Computed values

r2SCAN-L predicts that MnAu7 (space group I4/mmm) has a net moment of 0.00 μB per atom.

BEEF-vdW predicts that ordered Zn0.8Hg0.2Te (space group R3m, #160) has a volume of 31.7 Å³ per atom.

r²SCAN gives La2Al2S (space group R-3m) (on the lattice of La2Al2Se) a resistivity from phonons at 300 K (in the basal plane) of 65.98 μΩ cm, a resistivity from phonons at 300 K (along c) of 64.69 μΩ cm, an electron-phonon coupling constant λ of 0.405 and an electrons' mean free path at 300 K of 5.340 nm.

PET-MAD-S 1.6 (machine-learned potential) gives kotulskite (palladium monotelluride) (-2.4% isotropic strain within the (10-10) plane) a volume of 21.5 Å³ per atom. In the lab, unstrained PdTe (P63/mmc) shows a volume of 21.17 Å³/atom (diffraction).